Calculated properties

At the revPBE0 level, Cd4ZnHgSe6 (P1) shows an atomic volume of 29 A^3/atom.

According to HISS+SOC, YAu2As2 (P-3m1) has an atomic volume of 21 A^3/atom.

At the r2SCAN level, MgHgSeTe (Cm) shows an atomic volume of 31 A^3/atom.

At the PET-OMat-S (machine-learned potential) level, La3FeGe (P4mm) shows an atomic volume of 28 A^3/atom.

At the PBEsol level, LaTi2InC (P4/mmm) shows an atomic volume of 19 A^3/atom.

According to MS2, CsKCdS2 (P3m1) has an atomic volume of 32 A^3/atom.

When unstrained ZrMo2O8 (Pmn21) is measured, the volume is 17.87 Å³/atom (diffraction). At the r2SCAN level, LT-ZrMo2O8 ([001] axis strained uniaxially by -1%) shows an atomic volume of 18 A^3/atom.

At the PBEsol level, Ca6SeS5 (C2/m) shows an atomic volume of 23 A^3/atom.

According to LDA, Y2Ga2AlBAs6 (C2) has an atomic volume of 23 A^3/atom.

At the LDA level, CdSiN2 (I-42d) shows an atomic volume of 11 A^3/atom.

According to HSE06, Si5C (P3m1) (at p = 2 GPa) has an atomic volume of 16 A^3/atom.

At the r2SCAN level, Pt2Pb3Se2Te3 (R3m) shows an atomic volume of 27 A^3/atom.

At the r2SCAN level, W3VSi2C6 (P3m1) (at p = 5 GPa) shows an atomic volume of 12 A^3/atom.

According to r2SCAN, Au2ZnSnSeTe3 (Cm) has an atomic volume of 30 A^3/atom.

At the MACE-MPA-0 (machine-learned potential) level, BaPAs (P2_1/m) (remark: doubtful: it relaxed to a cell whose proportions differ from the given one's by over 8%) shows an atomic volume of 28 A^3/atom.

According to PBEsol, CdTlPSe (R3m) has an atomic volume of 28 A^3/atom.